Calculated properties

At the r²SCAN+D3(BJ) level, orthorhombic C3H5Br5NNb (Pna21, no. 33) (remark: doubtful) shows a hole mass (harmonic mean over directions) of 4.797 m_e.
According to HSE06, monoclinic Al1 Bi1 O3 (P21/m, no. 11) has a bulk modulus of 72 GPa.
According to HSE06, monoclinic Ga2 Ge1 O7 Sn1 (Cm, no. 8) has a formation energy of -1.78 eV/atom.
According to PET-OMat-S (machine-learned potential), trigonal Hg1 Pb1 Se3 Zn1 (P3m1, no. 156) has a formation energy of -0.38 eV/atom.
According to PBEsol, trigonal Ba1 Ge1 Ir1 O6 (P312, no. 149) (under biaxial strain of +2% in the (0001) plane, other dimensions fixed) has a density of states within about 0.2 eV of the Fermi level of 0.618 states/eV per atom, a spin polarisation near the Fermi level of 32.88 % and a largest spin moment on one atom of 0.956 μB.
According to PET-OMat-S (machine-learned potential), In2BiSe (Imma) has a volume of 29.0 Å³/atom.
According to PBEsol, cubic Al1 Mn1 (Pm-3m, no. 221) (ε_[111] = +1.5%, uniaxial) has a magnetic moment of 0.93 μB/atom.
According to PBEsol+SOC, rhombohedral Na1 S1 Sc1 Se1 (R3m, no. 160) (constrained to the NaYSSe lattice) has a calculated band gap of 1.52 eV.
At the PBEsol level, tetragonal Al4 Mo3 (I4/mmm, no. 139) shows a volume of 15.1 Å³/atom.
At the r²SCAN level, cubic Co4 Cu1 Se8 (F-43m, no. 216) (ε_[001] = +1.2%, uniaxial) shows a density of states within about 0.4 eV of the Fermi level of 0.511 states/eV per atom, an energy relative to the unstrained cell of 0.483 meV/atom and a uniaxial stress, positive in tension of 0.765 GPa.
According to HSE06, tetragonal Nb1 O2 (I41/amd, no. 141) has a density of states within about 0.2 eV of the Fermi level of 0.183 states/eV per atom, a shear modulus (Hill average) of 107.8 GPa, a Young's modulus (Hill average) of 276.7 GPa, an energy relative to the I41/a structure of 102.2 meV/atom, a Poisson's ratio (Hill average) of 0.284 and a longitudinal speed of sound in a polycrystal of 7.755 km/s. In the lab, Nb1 O2 (tetragonal, I41/a) shows a shear modulus of 97.7 GPa (298 K, Hill average from single-crystal constants, ultrasonic pulse), a Poisson's ratio of 0.319 (296 K, Hill average from single-crystal constants, ultrasonic pulse) and a longitudinal speed of sound of 7.877 km/s (298 K, Hill average from single-crystal constants, ultrasonic pulse).
At the HSE06 level, rhombohedral Lu1 Na1 Se2 (R-3m, no. 166) shows a volume of 24.9 Å³/atom.
At the HSE06 level, rhombohedral As4 Ga3 In4 P3 (R3m, no. 160) (P = 4.5 GPa) shows a lattice constant a of 4.042 Å, a lattice constant c of 69.68 Å, a density of 5.363 g/cm³, a mean distance to the nearest neighbour of 2.437 Å, a shortest distance from As to its first shell of neighbours of 2.404 Å and a longest distance from As to its first shell of neighbours of 2.591 Å.
According to EAM (force field), PtNi7 (P-6m2) has a volume of 11.1 Å³/atom.
According to MS0, hexagonal Mg1 Ni1 Zr1 (P-62m, no. 189) has a density of states within about 0.2 eV of the Fermi level of 0.830 states/eV per atom.
At the vdW-DF-cx level, orthorhombic C2H6Br5SeTa (Cmc21, no. 36) (P = 1 GPa) shows a calculated smallest direct gap of 1.839 eV.
At the WC level, hexagonal Mn1 Se1 (P63/mmc, no. 194) shows a largest spin moment on one atom of 3.868 μB.
According to AM05, Sc6ZnHgN2 (R32) (remark: doubtful: it includes the strain energy of another functional's geometry) has a formation energy of -1.26 eV/atom.
According to HSE12s, rhombohedral Bi1 La1 Mg2 O6 (R3, no. 146) (R3 ordering, 25% unlike pairs) (remark: doubtful: it includes the strain energy of another functional's geometry) has an energy relative to the R3 order with 100% unlike pairs of 38.42 meV/atom.
According to MS-B86bl, tetragonal Ge2 Hf1 Ta1 Zr2 (P4mm, no. 99) has a formation energy of -0.43 eV/atom.
At the TM level, tetragonal Mn1 O4 Rb3 (I-42m, no. 121) shows a hole mass (harmonic mean over directions) of 4.684 m_e and a largest spin moment on one atom of 1.579 μB.
According to r²SCAN, FeNiAl2 (P4/mmm) has a volume of 11.6 Å³/atom.
At the LDA level, trigonal Al3 As2 Sb1 (P-3m1, no. 164) (P3m1 ordering, 17% unlike pairs) shows a calculated band gap of 0.00 eV.
At the MACE-MPA-0+D3(BJ) (machine-learned potential) level, epsilon-InSe (ε_[11-20] = +2.4%, uniaxial) shows an energy relative to the unstrained cell of 2.781 meV/atom and a uniaxial stress, positive in tension of 1.204 GPa.
According to r²SCAN, orthorhombic As1 Bi1 Ga2 Sn4 (Aem2, no. 39) has a density of states within about 0.4 eV of the Fermi level of 0.121 states/eV per atom.
According to r²SCAN, Nb6MoPd (I4/mmm) (-0.5% biaxial strain in the (110) plane) has a lattice constant a of 4.597 Å, a lattice constant c of 13.03 Å, a density of 9.162 g/cm³, a mean distance to the nearest neighbour of 2.807 Å, a shortest distance from Pd to its first shell of neighbours of 2.806 Å and a longest distance from Pd to its first shell of neighbours of 2.806 Å.
According to RS-DDH, orthorhombic C1 Te2 (Pbcn, no. 60) has a calculated band gap of 1.93 eV.
According to r²SCAN, tetragonal Cl5 Cs2 Ni1 (P4/mmm, no. 123) has a volume of 32.5 Å³/atom.
At the r²SCAN level, orthorhombic ordered CsMg0.5Cd0.5Sb0.75As0.25 (Fmm2, no. 42) (P = 1.5 GPa) shows a volume of 33.4 Å³/atom.
At the PET-MAD-S 1.6 (machine-learned potential) level, Ta4SnC2Se (P-6m2) (+1.5% uniaxial strain along [1-100]) shows a volume of 15.3 Å³/atom.
According to r²SCAN+D3(BJ), 21H-SiC (P3m1, no. 156) ((0001) in-plane biaxial strain of +1%) has a volume of 10.4 Å³/atom. When unstrained SiC (R3m) is measured, the volume is 10.33 Å³/atom (diffraction).
According to HSE12s, monoclinic Ni3Se4 has a calculated band gap of 0.00 eV. In experiments on it, the band gap is 0 eV (metallic, no gap).